DFT results

1. orthorhombic TiAg2Na2Se4 (C222): HSE06 theoretical smallest direct gap 2.070 eV, hole mass (harmonic mean over directions) 0.626 m_e
2. Ca2AlBiO6 (I4/m), on the lattice of Sr2AlBiO6: r²SCAN theoretical smallest direct gap 1.465 eV
3. tetragonal OsO4 (I-42m): DD-r2SCANH theoretical smallest direct gap 6.809 eV
4. hexagonal KClF2 (P63/mmc): GW (G0W0@PBE) theoretical smallest direct gap 7.821 eV
5. Te4Bi3AsSe2 (Cm): r2SCAN+D4+SOC (remark: doubtful: the gap is so narrow that the bands may be crossed or inverted) theoretical smallest direct gap 0.088 eV
6. monoclinic InCdLiSe3 (Cm), -1.2% biaxial strain in the (001) plane: r2SCAN+D4 theoretical smallest direct gap 1.557 eV
7. tetragonal Al2InP3 (I-4m2), on the lattice of InAl2As3: DD-r2SCANH theoretical smallest direct gap 2.382 eV
8. cubic ScBr3 (Pm-3m): HISS theoretical smallest direct gap 4.244 eV; vs measured: ScBr3 (R-3): optical gap = 3.5 eV (p to d band edge, approximate, optical absorption)
9. trigonal Al2BP2As (P3m1), -0.5% biaxial strain in the (10-10) plane: PBEsol theoretical smallest direct gap 1.183 eV
10. tetragonal AlHg2CuS4 (I-4): HSE06 theoretical smallest direct gap 1.339 eV, hole mass (harmonic mean over directions) 0.391 m_e
11. monoclinic HfK2Cl2I4 (C2/m): HSE06 theoretical smallest direct gap 3.199 eV
12. rhombohedral GaInN2 (R-3m), at 6 GPa: HSE12s theoretical smallest direct gap 2.210 eV; vs measured: In0.5Ga0.5N (alloy, wurtzite, P63mc): band gap = 1.75 eV (film, 295 K, optical absorption)